First-principles data

V₃MnGa₂C₂ (P6̄m2, No. 187) by PET-OMat-S (machine-learned potential) => bulk elastic modulus 159 GPa
NbCoAl₅ (P4/mmm, No. 123) by PET-OMat-S (machine-learned potential) => bulk elastic modulus 111 GPa
Sc₃In₃HfSe₈ (R3̄m, No. 166) by DFT (r2SCAN) => bulk elastic modulus 39 GPa
Ba₂Pt₂Pd₂P₃ (I4̄m2, No. 119) by PET-MAD-S 1.6 (machine-learned potential) => bulk elastic modulus 103 GPa
Co₄ZnAl₃ (P4/mmm, No. 123) by DFT (PBEsol) => bulk elastic modulus 193 GPa
La4SbAs2Te (P2/m) by DFT (PBEsol) => bulk elastic modulus 66 GPa
Mg₄PdCu₃ (P4/mmm, No. 123) by DFT (PBEsol) => bulk elastic modulus 83 GPa
SrAuP (I4̄m2, No. 119) by DFT (PBEsol) => bulk elastic modulus 75 GPa
Ir₂Pt₂Cu₃ (C2/m, No. 12) by PET-OMat-S (machine-learned potential) => bulk elastic modulus 206 GPa
theta-Al₂Cu (I4/mcm, No. 140) by DFT (PBEsol) => bulk elastic modulus 109 GPa; vs experiment: bulk modulus 113.4 GPa (4.2 K, ultrasonic pulse-echo)
TaRh₃B (Pm3̄m, No. 221) by DFT (r2SCAN) => bulk elastic modulus 263 GPa
V₂PtAuNi₈ (P4̄m2, No. 115) by MACE-MPA-0 (machine-learned potential) => bulk elastic modulus 222 GPa
Al₄GeO₄ (Cmc2₁, No. 36) by SevenNet-l3i5 (machine-learned potential) => bulk elastic modulus 89 GPa
AuAg₄ (I4/m, No. 87) by DFT (r2SCAN) => bulk elastic modulus 112 GPa
TaV₃O₈ (R3̄, No. 148), on the lattice of TaIr3O8 by DFT (PBEsol) => bulk elastic modulus 214 GPa
CaPdPO₆ (P312, No. 149), on the lattice of BaPdPO6 by DFT (r2SCAN) => bulk elastic modulus 56 GPa
PdSn₆ (P4/mmm, No. 123) by hybrid DFT (HSE06) => bulk elastic modulus 61 GPa
HfPt₂ (I4/mmm, No. 139) by PET-OMAD-S (machine-learned potential) => bulk elastic modulus 203 GPa
NbRu (P4/nmm, No. 129) by DFT (PBEsol) => bulk elastic modulus 230 GPa
Ba2SrSb2 (P-3m1) by DFT (LDA) => bulk elastic modulus 32 GPa
Sr₂PdLiAs₂ (P6̄m2, No. 187) by PET-MAD-S 1.6 (machine-learned potential) => bulk elastic modulus 55 GPa
Sc3Ga2N5 (I-4m2), on the lattice of In3Ga2N5 by DFT (PBEsol) => bulk elastic modulus 128 GPa
CoNi2Al3 (P4/mmm) by DFT (r2SCAN) => bulk elastic modulus 184 GPa
In₄Ga₂Se₅S (P3m1, No. 156) by PET-MAD-S 1.6+D3(BJ) (machine-learned potential) => bulk elastic modulus 31 GPa
ZnRhTe (F4̄3m, No. 216), on the lattice of MnRhTe by SevenNet-l3i5 (machine-learned potential) => bulk elastic modulus 104 GPa
TiAgZn₂ (Fm3̄m, No. 225) by HSE12 => bulk elastic modulus 111 GPa
C₂H₆IN (Pbca, No. 61) by rVV10 => bulk elastic modulus 8 GPa
NiAs-type SnAu by DFT (LDA) => bulk elastic modulus 101 GPa
TiSeHBr (R3m, No. 160) by r2SCAN+D3(BJ) => bulk elastic modulus 46 GPa
Sc4RuNi2Zn (R-3m) by DFT (PBEsol) => bulk elastic modulus 115 GPa
Nb₄Cu₃Rh (Pmmm, No. 47) by PET-OMat-S (machine-learned potential) => bulk elastic modulus 170 GPa
CrCoTe (Cmcm, No. 63), at 4 GPa by r2SCAN+D3(BJ) => bulk elastic modulus 87 GPa